Computed values

| Compound | Symmetry | System | Functional | Remark | Result | experimental value |
|---|---|---|---|---|---|---|
| TiCoIrAl | Pmmm | on the lattice of TiCoNiAl | HSE06 | - | mean density of states in a window of roughly ±0.2 eV centred on E$_{F}$ 0.191 states/eV per atom; degree of spin polarisation around E$_{F}$ 84.88 %; largest atomic spin magnetic moment 1.467 μB | - |
| BaSrGeSe4 | Pm | - | r2SCAN | doubtful | m$_{e}$* 0.42 mₑ | - |
| Sc$_{2}$Sn | P6$_{3}$/mmc | on the lattice of Ti2Sn | PBEsol | - | mean density of states in a window of roughly ±0.2 eV centred on E$_{F}$ 1.255 states/eV per atom; direction-averaged Drude plasma frequency 3.905 eV; Drude plasma frequency for light polarized in the basal plane 2.735 eV; c-axis unscreened plasma energy 5.549 eV; directionally averaged resistivity–mean free path product 9.682 10⁻¹⁶ Ω m²; resistivity–mean free path product in the basal plane 18.02 10⁻¹⁶ Ω m² | - |
| ZrSe2 | R3m | - | r²SCAN+D3(BJ) | without LO-TO splitting | maximum zone-center phonon frequency (no LO-TO splitting) 253 cm-1 | - |
| CuAuAgIn | I$\bar{4}$m2 | - | HSE06 | - | elastic tensor component C$_{13}$ 101.8 GPa; elastic tensor component C$_{33}$ 121.9 GPa; elastic tensor component C$_{44}$ 45.39 GPa; Poisson's ratio from the Hill-averaged bulk and shear moduli 0.396 | - |
| Rh$_{2}$ZnIn | P4/mmm | - | HSE06 | - | volume per atom 15 A^3/atom | - |
| Rb$_{3}$KSe$_{2}$ | P$\bar{4}$m2 | - | WC | - | hole effective mass (harmonic mean over directions) 2.381 mₑ | - |
| ScAgZnAl | F$\bar{4}$3m | - | LDA | - | volume per atom 16 A^3/atom | - |
| BaCrNiAs$_{2}$ | I$\bar{4}$m2 | +2.4% biaxial strain in the (100) plane | r2SCAN | doubtful | softest optical mode frequency at q = 0 (negative if unstable) 73.93 cm-1 | - |
| NiSiO3 | R-3 | on the lattice of NiGeO3 | r2SCAN | - | magnetic moment 0.4 μB/atom | - |
| KLaO$_{2}$ | P6$_{3}$/mmc | - | BEEF-vdW | - | computed minimum direct band gap 4.005 eV | - |
| NaO$_{3}$ | Imm2 | - | PBEsol | - | volume per atom 13 A^3/atom | volume 13.33 Å³/atom (diffraction) |
| ZrTi$_{3}$S$_{8}$ | R$\bar{3}$m | - | HSE06 | - | computed E$_{g}$ 0.4 eV | - |
| In3Al2As3Sb2 | R3m | - | HSE12s+SOC | - | volume per atom 29 A^3/atom | - |
| 1T-HfS$_{2}$ | - | - | HSE06+D3(BJ) | - | computed E$_{g}$ 1.9 eV | band gap 2.0 eV (indirect) |
| BaSrBeAs2 | Cmc21 | - | PBEsol | - | theoretical density 4.590 g cm⁻³; avg. NN distance r$_{NN}$ 2.630 Å; lattice parameter a 4.102 Å; b lattice parameter 15.98 Å; c lattice constant 8.474 Å; average distance from the Be site to its 4 nearest neighbors 2.532 Å | - |